Calculated properties

ordered Ga0.6Al0.4As0.2Sb0.8 (space group Imm2), (100)-oriented surface, t_film = 6.4 Å by LDA → E_vac − E_VBM 4.83 eV
ferrite (Fe), (001)-oriented surface, t_film = 14.2 Å by GGA-PBE → net spin moment 2.42 μB/atom
SiC (space group R3m), (11-20) surface, 7.7 Å film by SevenNet-0+D3(BJ) (machine-learned potential) → surface energy γ 2.20 J/m^2; vs experiment: SiC (phase not stated): mean surface energy 2.8 J/m² (ceramic)
alpha-cristobalite-like CO2 (space group P4_12_12), (001)-oriented surface, t_film = 5.6 Å by PBE+D4 → EA 3.67 eV
SiO2 (space group Pna2_1), (010)-oriented surface, t_film = 14.3 Å by PBE+D3 (remark: doubtful: it includes the strain energy of another functional's geometry) → surface energy γ 1.88 J/m^2; vs experiment: SiO2 (amorphous): mean surface energy 0.26 J/m² (296 K, total surface energy, anhydrous, heat of solution)
TiSiC2 (space group P3m1), (11-20)-oriented surface, t_film = 8.1 Å by HSEsol → theoretical VBM–CBM gap 1.79 eV
ordered CuIn0.5Ga0.5O2 (space group P-3m1), (10-10)-oriented surface, t_film = 10.9 Å by MACE-MPA-0 (machine-learned potential) → surface energy γ 0.53 J/m^2
ordered In0.75Ga0.25Te0.5Se0.5 (space group Cm) by r2SCAN+D4 → conduction-band effective mass 0.12 m0
CsCl-type KCl, (110)-oriented surface, t_film = 15.9 Å by r²SCAN → E_vac − E_VBM 5.85 eV; vs experiment: KCl (Fm-3m): ionisation energy 8.6 eV (slow-electron absorption)
ordered HgSe0.5Te0.5 (space group Pmc2_1), (010)-oriented surface, t_film = 7.7 Å by GGA-PBE → EA 4.32 eV
ordered In0.5Ga0.5AlO3 (space group Cm), neutral vacant Al site (6-fold site), 30-site supercell by mBJ → net μ_spin per cell 3 Bohr magnetons, largest local spin magnetic moment μ_spin 0.762 Bohr magnetons
ordered CdS0.5Se0.5 (space group P4/mmm), (110)-oriented surface, t_film = 5.5 Å by GGA-PBEsol → E_vac − E_VBM 5.29 eV
Ni2Al3 (space group R-3m), (0001)-oriented surface, t_film = 9.9 Å by GGA-PBE → electronic DOS in a window of about ±0.2 eV centered on the Fermi energy 0.464 states/eV per atom
Si7Sb (space group R-3m), distant dopant pair by r²SCAN → closest separation of the Sb atom pair 4.617 Å
TaNbO5 (space group Cm), (010) surface, 9.6 Å film by GGA-PBEsol → theoretical VBM–CBM gap 2.12 eV
ordered Zr0.5Ti0.5O2 (space group I-4m2) by HSE06 → theoretical VBM–CBM gap 3.80 eV; vs experiment: Zr0.5Ti0.5O2 (alloy, Pbcn): band gap 3.65 eV (diffuse reflectance at room temperature)
PbSnTe2 (space group R-3m) by GGA-PBE → theoretical max. energy gap near E_F 0.437 eV, theoretical energy gap between occupied and unoccupied states 0.437 eV
HgTiN2 (space group P3m1) by GGA-PBE → volume 14.7 Å³/atom
Al2InPAs2 (space group Imm2), (100)-oriented surface, t_film = 8.2 Å by PBE+D3 → E_vac − E_VBM 5.30 eV
Pt3CaBaO8 (space group R3m) by HSE06 (remark: doubtful: it includes the strain energy of another functional's geometry) → ΔE_mix vs. R-3m Ca2Pt3O8 and R-3m Ba2Pt3O8 31.99 meV/atom
VPtNi (space group Imm2) by r²SCAN (remark: doubtful: it includes the strain energy of another functional's geometry) → enthalpy of formation -0.45 eV atom⁻¹
AlN, (11-20)-oriented surface, t_film = 7.8 Å by GGA-PBEsol → mean nearest-neighbour (NN) spacing 1.841 Å, film thickness t from the outermost nuclear positions 6.218 Å, shortest interatomic contact 1.792 Å
ordered Cd0.75Hg0.25Cl1.25Br0.75 (space group Cm), atomically thin sheet, 1-layer slab by PBE+D3(BJ) → energy of cleavage 0.19 J/m^2
wurtzite HgTe, (10-10)-oriented surface, t_film = 12.0 Å by revPBE (remark: doubtful: it includes the strain energy of another functional's geometry) → surface energy γ 0.01 J/m^2